Calculated properties

According to vdW-DF, VSnS4 [P-3m1] has a volume of 23 Å³ per atom. When unstrained NiSi (Pnma) is measured, the volume is 12.15 Å³/atom (diffraction). At the PBE level, ε-FeSi-type nickel monosilicide (-3% axial strain in the [111] direction) shows a volume of 11 Å³ per atom. Experimentally, unstrained B2SiV5 (I4/mcm) has a volume of 11.38 Å³/atom (diffraction). At the r²SCAN level, B₂SiV₅ [I4/mcm] (under biaxial strain of +2% in the (001) plane) shows a volume of 11 Å³ per atom. Measurements on Rh3Ti (Pm-3m) find a volume of 13.96 Å³/atom (diffraction). According to PBEsol, Rh₃Ti [Pm3̄m] has a volume of 14 Å³ per atom. According to PBEsol, N₃NbTaTi [C2/m] has a volume of 10 Å³ per atom. Experimentally, NiGe (Pnma) has a volume of 13.40 Å³/atom (diffraction). At the LDA level, nickel monogermanide [Pm3̄m] shows a volume of 12 Å³ per atom. At the MACE-MPA-0 (machine-learned potential) level, Al₂BiLaO₆ [P4/nbm] shows a volume of 11 Å³ per atom. According to PBEsol, ScFeAl2O6 [P-3m1] (remark: not the ground state) has a volume of 10 Å³ per atom. According to PBE, Cr₂Pd₉Zr [I4/mmm] has a volume of 16 Å³ per atom. As measured, BrH4N (P-43m) has a volume of 10.67 Å³/atom (diffraction). According to revPBE, BrH₄N [P4̄3m] has a volume of 12 Å³ per atom. According to PBEsol, ordered Rb₀.₅Li₀.₅TaO₃ [Pmm2] (+1% axial strain in the [100] direction) has a volume of 13 Å³ per atom. As measured, unstrained YTaO4 (P2/c) has a volume of 12.21 Å³/atom (diffraction). At the MACE-MPA-0+D3(BJ) (machine-learned potential) level, M'-YTaO4 [P2/c] (+0.8% uniaxial strain along [100]) shows a volume of 12 Å³ per atom. According to PBEsol, C₂TaZr [P4/mmm] (under biaxial strain of +0.8% in the (001) plane) has a volume of 12 Å³ per atom. According to PBE, CdHgSSe [P3m1] has a volume of 28 Å³ per atom. Experiment gives SiO2 (P1) a volume of 14.74 Å³/atom (diffraction). According to PBEsol, silicon(IV) oxide [P1] has a volume of 17 Å³ per atom. According to PBE, LaAgO2 [P-6m2] (-1.5% biaxial strain in the (0001) plane) has a volume of 18 Å³ per atom. At the PBEsol level, Bi2FeAlO6 [R3] (-0.5% uniaxial strain along [0001]) (remark: not the ground state) shows a volume of 12 Å³ per atom. As measured, unstrained TiO2 (P42/mnm) has a volume of 10.40 Å³/atom (diffraction). At the PBEsol level, TiO2 [P3221] (-0.8% biaxial strain in the (0001) plane) shows a volume of 20 Å³ per atom. In the lab, unstrained AgBr (Fm-3m) shows a volume of 24.04 Å³/atom (diffraction). According to PW91, rock-salt AgBr [Fm-3m] (+1% biaxial strain in the (111) plane) has a volume of 25 Å³ per atom. At the SevenNet-l3i5 (machine-learned potential) level, CuSbOSe [R3m] (at 4 GPa) shows a volume of 18 Å³ per atom. According to PBEsol, KCo2SbAs [I4mm] (-2.25% uniaxial strain along [001]) has a volume of 20 Å³ per atom. According to MACE-MPA-0 (machine-learned potential), Al5P3Sb2 [R3m] has a volume of 24 Å³ per atom. At the r²SCAN level, ordered CdS₀.₅Te₀.₅ [Cm] (under biaxial strain of +2% in the (010) plane) shows a volume of 31 Å³ per atom. At the PET-OMAD-S (machine-learned potential) level, Co₇Ge₆Zr₄ [Im3̄m] shows a volume of 14 Å³ per atom.